Computed values

| Compound | Space group | System | Theory | Remark | Result | observed |
|---|---|---|---|---|---|---|
| Ag2SbAlS4 | P1 | - | PBEsol | - | computed widest gap near the Fermi level 1.081 eV; computed gap between filled and empty levels 1.081 eV | - |
| In2GaAlS6 | C2/c | Ge substituting for Ga, 1 in 4 | HSE06 | doubtful: the k-mesh, or the interpolation on it, may be too coarse | computed widest gap near the Fermi level 2.083 eV | - |
| chalcopyrite ZnSnSb₂ | - | - | HSE06 | - | computed widest gap near the Fermi level 0.447 eV; computed gap between filled and empty levels 0.447 eV | band gap = 0.4 eV (chalcopyrite, 298 K) |
| cubic Cu₂O | Pn-3m | sodium substituting for copper, on 1 of 16 sublattice sites | r2SCAN | - | computed widest gap near the Fermi level 0.873 eV; computed gap between filled and empty levels 0.873 eV | undoped Cu2O (Pn-3m): band gap = 2.17 eV (0 K, direct) |
| epsilon-FeSi | P2₁3 | titanium substituting for iron, 12.5% Ti-doped | HSE06 | - | computed widest gap near the Fermi level 0.704 eV; computed gap between filled and empty levels 0.704 eV | undoped FeSi (B20 (ε), P213): band gap = 0.05 eV |
| monoclinic Ag₂HgSe₂ | C2/m | neutral interstitial mercury, 35-atom supercell | optPBE-vdW | - | computed widest gap near the Fermi level 0.292 eV; computed gap between filled and empty levels 0.292 eV | - |
| LiFeO3 | P1 | Co substituting for Fe (site 2 of 2), 1 in 6 | HSE06 | not the ground state | computed widest gap near the Fermi level 1.584 eV; computed gap between filled and empty levels 1.584 eV; net spin moment of the cell 17 μB; largest spin moment on one atom 2.633 μB | - |
| orthorhombic Sr₂SnO₄ | Cmce | - | DD-r2SCANH | - | computed widest gap near the Fermi level 6.053 eV; computed gap between filled and empty levels 6.053 eV | optical gap = 4.6 eV (roughly, at an unstated temperature, by optical absorption) |
| SnPt2SSe5 | P3m1 | neutral Pt vacancy (next to 3 S and 3 Se), 36-atom cell | mTASK | - | computed widest gap near the Fermi level 0.295 eV; computed gap between filled and empty levels 0.000 eV | - |
| Ti4Pt3NiGe4 | P-4m2 | - | HSE06 | - | computed widest gap near the Fermi level 1.062 eV; computed gap between filled and empty levels 1.062 eV | - |
| monoclinic CdZn₃STe₃ | Pm | - | DSH | - | computed widest gap near the Fermi level 2.105 eV; computed gap between filled and empty levels 2.105 eV | - |
| orthorhombic ScInN₂ | Pmmm | - | HSE06 | - | computed widest gap near the Fermi level 2.294 eV; computed gap between filled and empty levels 2.294 eV | - |
| monoclinic ZrTiGe₂O₈ | Cm | - | LC-ωPBE | - | computed widest gap near the Fermi level 10.29 eV; computed gap between filled and empty levels 10.29 eV | - |
| Mg2Hg3Zn2SbTe6 | P1 | close pair | HSE06 | doubtful: the cells may differ in a second way, such as a distortion that only some of them made, so their differences needn't come from the stated change | computed widest gap near the Fermi level 0.802 eV | - |
| monoclinic CuCdAlS₃ | Cm | neutral cadmium on the aluminum site, 36-atom supercell | optPBE-vdW | - | computed widest gap near the Fermi level 1.050 eV; computed gap between filled and empty levels 0.000 eV | - |
| NaBC | P63/mmc | Sr substituting for Na, 4.17% Sr | HSE06 | - | computed widest gap near the Fermi level 1.367 eV; computed gap between filled and empty levels 0.000 eV | - |
| trigonal MgCd₅Se₂Te₄ | P3m1 | neutral selenium vacancy defect (site 2 of 2), 36-atom supercell | HSE06 | - | computed widest gap near the Fermi level 1.521 eV; computed gap between filled and empty levels 1.521 eV | - |
| orthorhombic LiMnO₄ | Cmcm | neutral interstitial lithium, 48-atom supercell | rSCAN | - | computed widest gap near the Fermi level 1.642 eV; computed gap between filled and empty levels 0.000 eV | - |
| Li6CuB4O10 | P1 | neutral Cu-on-B antisite (site 2 of 4), 42-atom cell | BEEF-vdW | - | computed widest gap near the Fermi level 2.679 eV; computed gap between filled and empty levels 0.437 eV | - |
| rhombohedral CaBi₂ZrO₆ | R3 | cadmium substituting for bismuth (site 2 of 2), on 1 of 8 sublattice sites | HSE06 | - | computed widest gap near the Fermi level 3.831 eV; computed gap between filled and empty levels 0.000 eV; net spin moment of the cell 1 μB; largest spin moment on one atom 0.089 μB | - |
| hexagonal NaSe | P6₃/mmc | - | HSE06 | - | computed widest gap near the Fermi level 1.442 eV; computed gap between filled and empty levels 1.442 eV | - |
| rhombohedral Ag₂B₂MnO₆ | R-3 | germanium substituting for boron, on 1 of 8 sublattice sites | HSE06 | - | computed widest gap near the Fermi level 2.388 eV; computed gap between filled and empty levels 2.388 eV; net spin moment of the cell 13 μB; largest spin moment on one atom 3.803 μB | - |
| orthorhombic HgZn₄S₃Se₂ | Imm2 | - | GAM | - | computed widest gap near the Fermi level 1.361 eV; computed gap between filled and empty levels 1.361 eV | - |
| monoclinic NaSr₂RuO₆ | P2₁/c | neutral oxygen vacancy defect (site 2 of 3), 40-atom supercell | HSE06 | doubtful | computed widest gap near the Fermi level 0.677 eV | - |
| tetragonal LiLa₂CuO₂S₂ | P-4m2 | cadmium substituting for copper, on 1 of 4 sublattice sites | PBEsol+D3(BJ) | - | computed widest gap near the Fermi level 1.388 eV; computed gap between filled and empty levels 0.000 eV | - |
| cubic MgInCl₃ | Pm-3m | neutral chlorine vacancy defect, 40-atom supercell | PBEsol | - | computed widest gap near the Fermi level 2.964 eV; computed gap between filled and empty levels 0.000 eV | - |
| triclinic Ba₆Ni₂SiO₇ | P1 | close dopant pair | HSE06 | - | computed widest gap near the Fermi level 1.504 eV; computed gap between filled and empty levels 1.504 eV; net spin moment of the cell 6 μB; largest spin moment on one atom 1.553 μB; interaction energy of the pair (negative for attraction) -2.875 eV | - |
| tetragonal Pb₂SSe | P4/nmm | neutral selenium on the sulfur site, 32-atom supercell | RS-DDH | - | computed widest gap near the Fermi level 0.608 eV; computed gap between filled and empty levels 0.608 eV | undoped PbS0.5Se0.5 (alloy, Fm-3m): band gap = 0.33 eV (300 K) |
| monoclinic Cd₂ZnS₃ | Cm | phosphorus substituting for sulfur (site 5 of 6), on 1 of 18 sublattice sites | HSE06+SOC | - | computed widest gap near the Fermi level 1.583 eV; net spin moment of the cell 0.996 μB; largest spin moment on one atom 0.243 μB; largest orbital moment on one atom, in size 0.000 μB | - |
| rhombohedral Li₂SiTeO₆ | R3 | - | LDA | - | computed widest gap near the Fermi level 3.771 eV; computed gap between filled and empty levels 3.771 eV | - |
| orthorhombic In₂Al₂P₃As | Cmm2 | cadmium substituting for aluminum, on 1 of 8 sublattice sites | rMS-RPBEl | - | computed widest gap near the Fermi level 1.542 eV; computed gap between filled and empty levels 0.000 eV | - |
| MgGeP2O8 | C2/m | - | vdW-DF-cx | - | computed widest gap near the Fermi level 3.633 eV; computed gap between filled and empty levels 3.633 eV | - |